Simulation summary

DFT (LDA) run on ReO3-type ScF3, uniaxial strain ∥ [110]: -3% finished: volume = 15 A^3/atom [experiment: unstrained ScF3 (Pm-3m): volume 16.15 Å³/atom (300 K, diffraction)]
hybrid DFT (HSE06) run on Zn4HgSeTe4 in P1, +1.6% biaxial strain in the (001) plane finished: volume = 29 A^3/atom
PET-OMat-S (machine-learned potential) run on SnSb2O6 in C2/c finished: volume = 13 A^3/atom
LAK run on LiLuNiGe in No. 216 finished: volume = 15 A^3/atom
DFT (r2SCAN) run on Sr2Mn3Sb2O2 in No. 139, moments aligned ferromagnetically finished: volume = 20 A^3/atom
DFT (PBEsol) run on MnGe4S5 in I4, spins alternating (001) planes finished: volume = 19 A^3/atom
DFT (LDA) run on hexagonal La2O2S in P-3m1, +1.5% biaxial strain in the (0001) plane finished: volume = 19 A^3/atom [experiment: unstrained La2O2S (P-3m1): volume 19.70 Å³/atom (diffraction)]
DFT (LDA) run on Sr2ZnF6 in No. 139 finished: volume = 13 A^3/atom
DFT (r2SCAN) run on Mg2GdAg in I4/mmm finished: volume = 22 A^3/atom
DFT (r2SCAN) run on SiGeO4 in No. 65 finished: volume = 9 A^3/atom
vdW-DF2 run on C14H9I in No. 62, at a pressure of 3 GPa finished: volume = 10 A^3/atom [experiment: C14H9I (Pnma) at ambient pressure: volume 11.48 Å³/atom (293 K, diffraction)]
GAM run on MoWB4 in No. 166, ordering with R-3m symmetry, 14% of pairs unlike finished: volume = 9 A^3/atom
DFT (PBEsol) run on WTi2Al3 in No. 38 finished: volume = 15 A^3/atom
DFT (r2SCAN) run on Li2SrGeSe4 in No. 121, at a pressure of 2 GPa finished: volume = 23 A^3/atom
DFT (r2SCAN) run on GaScAl2N4 in No. 119 finished: volume = 9 A^3/atom
PET-OMat-S (machine-learned potential) run on Nb4Ru2CoCu in Amm2 finished: volume = 15 A^3/atom
DFT (r2SCAN) run on Hg3ZnS2Se2 in No. 156, uniaxial strain ∥ [1-100]: +0.5% finished: volume = 26 A^3/atom
DFT (PBEsol) run on hexagonal LiO in P63/mmc, -1.5% uniaxial strain along [1-100] finished: volume = 8 A^3/atom [experiment: unstrained LiO (P63/mmc): volume 8.37 Å³/atom (diffraction)]
rev-vdW-DF2 run on HfZrSe2Te2 in No. 164 finished: volume = 28 A^3/atom
PET-MAD-S 1.6 (machine-learned potential) run on Ti3MoAl2 in No. 123, at a pressure of 2 GPa finished: volume = 16 A^3/atom
SevenNet-l3i5+D3(BJ) (machine-learned potential) run on Zn3Bi2S2Cl8 in No. 12 finished: volume = 24 A^3/atom
hybrid DFT (HSE06) run on Al3B3N3SbP2 in No. 157 finished: volume = 12 A^3/atom
DFT (PBEsol) run on ZrO2 in Pca21, +3% biaxial strain in the (010) plane finished: volume = 12 A^3/atom [experiment: unstrained ZrO2 (Pca21): volume 11.28 Å³/atom (diffraction)]
SOGGA11 run on CrVTiN3 in No. 156 (remark: not the ground state) finished: volume = 9 A^3/atom